Q: What does HSE give for Al₈Ge₇SiO₂₈ (space group P1)?
A: The net moment is 0.00 μB per atom.

Q: What does r2SCAN+D4 give for titanium telluride (TiTe₅) (space group Cmcm)?
A: The bulk modulus is 24 GPa.

Task: estimate the r2SCAN+rVV10 result for sudburyite (PdSb) (space group P6₃/mmc).
Answer: volume 20.4 Å³ per atom
Measurements on it find a volume of 20.10 Å³/atom (diffraction).

Q: What does r2SCAN+rVV10 give for SiSeS (space group P2₁/c)?
A: The shear modulus is 9 GPa and the Young's modulus is 24 GPa.

Task: estimate the r2SCAN+rVV10 result for a neutral vacancy on the Se sublattice (V(Se)) in ZrAsSe (space group Immm) (under selenium-rich conditions).
Answer: defect formation energy 2.94 eV

Task: estimate the HSEsol result for rubidium cadmium tin iodide (Rb₂₄Cd₇SnI₄₀) (space group I4̄m2).
Answer: computed band gap 3.07 eV

Q: What does r²SCAN give for titanium ruthenium oxide (TiRu₇O₁₆) (space group Immm)?
A: The density is 6.65 g/cm³, the energy above competing phases is 22 meV/atom, the cohesive energy is 5.36 eV/atom and the states at Fermi level is 0.31 per eV per atom.

Task: estimate the RPBE result for the (11-22) surface of NiAs-type CuSn (space group P63/mmc) (slab: large).
Answer: adsorption energy of H by RPBE 0.26 eV, adsorption energy of O by RPBE 0.92 eV and adsorption energy of H less that of O by RPBE -0.65 eV

Task: estimate the r²SCAN result for a (001)-oriented surface of Y-Ni-Ga compound Y₂Ni₂Ga (space group Immm).
Answer: adsorption energy of H by r2SCAN -0.58 eV, adsorption energy of N by r2SCAN -1.72 eV and adsorption energy of H less that of N by r2SCAN 1.13 eV

Task: estimate the r²SCAN result for a (001)-oriented surface of zirconium vanadium nitride (ZrVN) (space group P4/nmm).
Answer: adsorption energy of whole H2 in r2SCAN -0.13 eV

Task: estimate the r²SCAN result for a neutral vacancy on the Se sublattice (V(Se)) in ordered Mg₀.₂₅Zn₀.₇₅Se (space group I4̄2m) (under selenium-rich conditions).
Answer: defect formation energy 3.94 eV

Q: What does r2SCAN+rVV10 give for the LaSb₃O₉ (100) surface (space group Cmcm) (remark: about 1.6 eV less on a face of like energy)?
A: The semilocal electron affinity is 5.28 eV and the semilocal ionisation energy is 7.79 eV.

Q: What does r²SCAN give for pyrochlore Mn₂Sb₂O₇?
A: The net moment is 0.00 μB per atom.

Q: What does r2SCAN+rVV10 give for 1T-CrTe₂?
A: The volume is 26.0 Å³ per atom.

Task: estimate the r²SCAN result for Sr₇CoTi₆Ir₂O₂₄ (space group Cm).
Answer: density 6.00 g/cm³, energy above competing phases 59 meV/atom, cohesive energy 6.10 eV/atom and states at Fermi level 0.13 per eV per atom

Task: estimate the r²SCAN result for Ti2ZnAl (space group P4/mmm) (remark: the magnetic order is undecided).
Answer: net moment 0.49 μB per atom

Q: What does r²SCAN give for the (110) surface of Ti3O3N2 (space group Cmcm) (remark: on (110), next to N and Ti)?
A: The barrier to splitting adsorbed H2 in r2SCAN is 0.73 eV, the barrier to splitting gaseous H2 in r2SCAN is 0.619 eV, the energy of H2's fragments side by side in r2SCAN is -0.05 eV and the transition-state energy for splitting H2 in r2SCAN is 0.62 eV.

Task: estimate the r2SCAN+rVV10 result for the In-Sn-Bi compound InSn₂Bi (space group I4̄2d).
Answer: elongation of the equilibrium shape 1, flatness of the equilibrium shape 1.04, mean surface energy of the equilibrium shape 0.511 J/m², formation energy of a 5 nm particle 0.231 eV per atom and sphericity of the equilibrium shape 0.94

Task: estimate the HSE result for calcium gold oxide (CaAu₂O₄) (space group I4₁/a).
Answer: energy of formation -1.02 eV per atom

Task: estimate the r2SCAN+D4 result for the Nd₄C₂O (0001) surface (space group R3̄m).
Answer: surface energy 0.60 J/m²

Task: estimate the r2SCAN+rVV10 result for ordered CdTe₀.₈Se₀.₂ (space group I4̄).
Answer: volume 33.3 Å³ per atom

Q: What does r²SCAN give for RhAg₈Ge₈Si₇P₂₄ (space group Cm)?
A: The net moment is 0.00 μB per atom.

Task: estimate the r²SCAN result for a (310)-oriented surface of lithium platinum boride (Li₂Pt₃B) (space group P4₃32) (remark: perhaps lowered by a distortion).
Answer: surface energy 1.42 J/m²

Q: What does r²SCAN give for interstitial O in Ba2LaO3 (space group Immm)?
A: The binding energy of one added O atom is 4.30 eV, the volume that one added O atom takes up is 22.5 Å³ and the change of the cell's net moment with one O atom added is 0.00 μB.

Task: estimate the RPBE result for a (101)-oriented surface of lithium tin selenide (LiSn₃Se₄) (space group I4/mmm).
Answer: surface energy 0.10 J/m²

Task: estimate the r²SCAN result for a (100)-oriented surface of aluminum titanium technetium oxide (Al₁₆Ti₇TcO₄₀) (space group Fmm2).
Answer: surface energy 1.33 J/m²

Task: estimate the r²SCAN result for barium nitride (Ba₂N) (space group R3̄m).
Answer: net moment 0.00 μB per atom

Q: What does HSE give for Zn8Se7S (space group F-43m)?
A: The computed band gap with spin-orbit coupling is 2.26 eV, the density is 5.06 g/cm³ and the energy above competing phases is 5 meV/atom.

Task: estimate the GGA-PBEsol result for the (010) surface of Ti6Ge5 (space group Ibam).
Answer: surface energy 1.73 J/m²

Q: What does HSE give for strontium lead oxide (Sr₂PbO₄) (space group Pbam)?
A: The volume is 15.6 Å³ per atom.
In experiments on it, the volume is 15.47 Å³/atom (diffraction).

Q: What does r²SCAN give for Mg(BF₄)F (space group C2/c)?
A: The bulk modulus is 33 GPa.

Task: estimate the LDA against the same structure relaxed again result for B2 AuZn (space group Pm-3m) (compare: structure).
Answer: energy in LDA above the lower structure in its try's report 11 meV per atom